{"formula": "GaAl3AsSb3", "sg": "P3m1, #156", "xc": "HSE06", "computed electronic band gap [eV]": 0.27}
{"formula": "In2Al2P3As", "sg": "P-4m2, #115", "case": "uniaxial [110] strain of +3%, laterally clamped", "xc": "HSE06", "computed electronic band gap [eV]": 1.77}
{"formula": "KNaMg2Si4O10F2", "sg": "C2/m, #12", "case": "-4.5% strain applied along the [100] axis", "xc": "HSE06", "computed electronic band gap [eV]": 7.26}
{"formula": "RbCl", "sg": "R3m", "xc": "HSE06", "computed electronic band gap [eV]": 6.00, "measured": "RbCl (NaCl structure, Fm-3m): band gap = 8.5 eV"}
{"formula": "wurtzite indium antimonide", "sg": "P6_3mc, #186", "case": "[0001]–[1-100] shear strain: +4.5%", "xc": "HSE06", "remark": "doubtful: the gap is so narrow that the bands may be crossed or inverted", "computed electronic band gap [eV]": 0.12, "measured": "unstrained InSb (ZnS type, F-43m): band gap = 0.17 eV (298 K)"}
{"formula": "AsTaO4", "sg": "Cmc2_1, #36", "xc": "HISS", "computed electronic band gap [eV]": 4.73}
{"formula": "TmBi2S4Br", "sg": "P4/mmm, #123", "xc": "HSE06", "computed electronic band gap [eV]": 0.00}
{"formula": "FeMn4", "sg": "I4/m", "xc": "MS-B86bl", "computed electronic band gap [eV]": 0.00}
{"formula": "molybdenum disulfide", "sg": "P-6m2, #187", "xc": "HSE06", "computed electronic band gap [eV]": 1.80}
{"formula": "quartz (silica)", "sg": "P3_221, #154", "case": "+1% equibiaxial strain in (0001)", "xc": "DD-PBE0", "computed electronic band gap [eV]": 10.33, "measured": "unstrained SiO2 (quartz, P3121): band gap = 9.0 eV (approximate)"}
{"formula": "GaBiO4", "sg": "Cmmm", "xc": "r2SCAN", "computed electronic band gap [eV]": 0.00}
{"formula": "TaSnSSe3", "sg": "P3m1, #156", "xc": "r²SCAN+SOC", "computed electronic band gap [eV]": 0.00}
{"formula": "Sc2Se2Te", "sg": "Immm, #71", "case": "+1.5% equibiaxial strain in (100)", "xc": "GW (G₀W₀@r²SCAN)", "computed electronic band gap [eV]": 1.85}
{"formula": "Ga3Al2P3Sb2", "sg": "R3m, #160", "xc": "HSE06", "computed electronic band gap [eV]": 0.40}
{"formula": "KCd2GaSe4", "sg": "I-4, #82", "xc": "LDA", "computed electronic band gap [eV]": 0.44}
{"formula": "NiCuIn4", "sg": "P4/mmm, #123", "case": "at the lattice parameters of NiAuIn4", "xc": "LDA", "computed electronic band gap [eV]": 0.00}
{"formula": "SrAgI2Br", "sg": "C2, #5", "case": "at the lattice parameters of BaAgI2Br", "xc": "HSE06", "computed electronic band gap [eV]": 3.47}
{"formula": "Li2InGaSe4", "sg": "I-4, #82", "xc": "evGW0@r²SCAN", "computed electronic band gap [eV]": 3.51}
{"formula": "Sn7Ge6Si3", "sg": "Pm", "xc": "r²SCAN+rVV10", "computed electronic band gap [eV]": 0.00}
{"formula": "ordered MoS1.5Se0.5", "sg": "Pm, #6", "xc": "r²SCAN+D3(BJ)", "computed electronic band gap [eV]": 0.94, "measured": "MoS1.5Se0.5 (alloy, P63/mmc): optical gap = 1.79 eV (1 layer, photoluminescence)"}
{"formula": "Ba2ZnSn", "sg": "Fm-3m, #225", "xc": "PBEsol", "computed electronic band gap [eV]": 0.00}
{"formula": "In3Al2N2Sb3", "sg": "R3m, #160", "xc": "HSE06", "computed electronic band gap [eV]": 0.00}
{"formula": "Y3AlN", "sg": "Pm-3m, #221", "case": "at the lattice parameters of Sc3AlN", "xc": "PBEsol", "computed electronic band gap [eV]": 0.00}
{"formula": "Ta3W2Nb", "sg": "P4/mmm", "xc": "HSE06", "computed electronic band gap [eV]": 0.00}
{"formula": "PbSnTe2", "sg": "R3m, #160", "case": "uniaxial [1-100] strain of +2.4%, laterally clamped", "xc": "TASK", "computed electronic band gap [eV]": 1.08}
{"formula": "beta-lead fluoride", "xc": "PBEsol0", "computed electronic band gap [eV]": 6.33, "measured": "band gap = 5.0 eV (CaF2 type, approximate)"}
{"formula": "Y2ScInN4", "sg": "Cmmm, #65", "xc": "HSE06", "computed electronic band gap [eV]": 1.91}
{"formula": "MgIn2SnS4", "sg": "I-42m, #121", "xc": "WC", "computed electronic band gap [eV]": 0.17}
{"formula": "LaNbO4", "sg": "I41/amd", "xc": "r2SCAN", "computed electronic band gap [eV]": 4.70, "measured": "LaNbO4 (monoclinic fergusonite, C2/c): band gap = 4.35 eV (powder, UV-vis diffuse reflectance)"}
{"formula": "Hf6C2O", "sg": "P-31m, #162", "xc": "HSE06", "computed electronic band gap [eV]": 0.00}
{"formula": "RbCsZnO2", "sg": "I4mm, #107", "xc": "HISS", "computed electronic band gap [eV]": 3.98}
{"formula": "LaYO2", "sg": "R-3m", "case": "at 4.5 GPa", "xc": "HSE06", "computed electronic band gap [eV]": 0.00}